Task: estimate the HSE06 result for chromium thiobromide (CrSBr) in Pmmn, orthorhombic.
Answer: maximum local spin moment 2.857 Bohr magnetons
Experimentally, it has an ordered moment of 3.09 μB (orthorhombic FeOCl-type, for Cr, 1.8 K, neutron powder diffraction).

Task: estimate the HSE06+D3(BJ) result for VTiNbS6 in Cm (-1.5% uniaxial strain along [010]).
Answer: maximum local spin moment 1.400 Bohr magnetons

Task: estimate the M06-SX result for PdMnSeS<sub>3</sub> in Cm, monoclinic (+1.6% uniaxial deformation along [010], cell otherwise fixed).
Answer: maximum local spin moment 3.780 Bohr magnetons

Q: What does r2SCAN give for C<sub>10</sub>H<sub>12</sub>Cl<sub>2</sub>CuN<sub>4</sub>O<sub>2</sub> in P-1, triclinic?
A: The maximum local spin moment is 0.600 Bohr magnetons.

Task: estimate the HSEsol result for MoZrTi<sub>2</sub>Te<sub>8</sub> in P2/m, monoclinic.
Answer: maximum local spin moment 2.208 Bohr magnetons

Q: What does N12 give for cesium trichlorovanadate(II) (CsVCl<sub>3</sub>) in P6<sub>3</sub>/mmc, hexagonal (under biaxial strain of +1.5% in the (0001) plane) (remark: doubtful: the run may have ended in a false, metastable or unconverged electronic or spin state)?
A: The maximum local spin moment is 1.948 Bohr magnetons, the strain energy is 0.509 meV per atom and the avg. in-plane stress (+ = tension) is 0.374 GPa.
Experimentally, unstrained CsVCl3 (P63/mmc) has an ordered moment of 1.97 μB (for V, neutron diffraction).

Task: estimate the r2SCAN+rVV10 result for Ga<sub>2</sub>Cr<sub>2</sub>SeS<sub>5</sub> in Cm, monoclinic (ferromagnetic configuration).
Answer: maximum local spin moment 3.069 Bohr magnetons

Q: What does PBEsol+U give for an atomically thin sheet of americium(III) oxybromide (AmOBr) (in-plane ε<sub>xx</sub> = ε<sub>yy</sub> = +1.5%)?
A: The maximum local spin moment is 5.370 Bohr magnetons, the strain energy is 4.237 meV per atom and the average in-plane stress (tensile positive) is 1.776 N/m.

Q: What does PBEsol+U give for MnLi<sub>2</sub>Cl<sub>4</sub> in I-42m, tetragonal (spin spiral, turn angle 120°)?
A: The maximum local spin moment is 4.266 Bohr magnetons and the energy difference ΔE with respect to the FM-initialised solution is -0.465 meV per Mn atom.

Task: estimate the LAK result for NbVO<sub>4</sub> in P-42<sub>1</sub>m, tetragonal.
Answer: maximum local spin moment 1.801 Bohr magnetons

Task: estimate the M06-SX result for CuErO<sub>3</sub> in R-3c, rhombohedral (remark: not the ground state).
Answer: maximum local spin moment 3.036 Bohr magnetons

Task: estimate the r2SCAN+D3(BJ) result for C<sub>4</sub>H<sub>12</sub>CuN<sub>2</sub>O<sub>4</sub> in P2<sub>1</sub>/c, monoclinic (pressure: 1 GPa).
Answer: maximum local spin moment 0.648 Bohr magnetons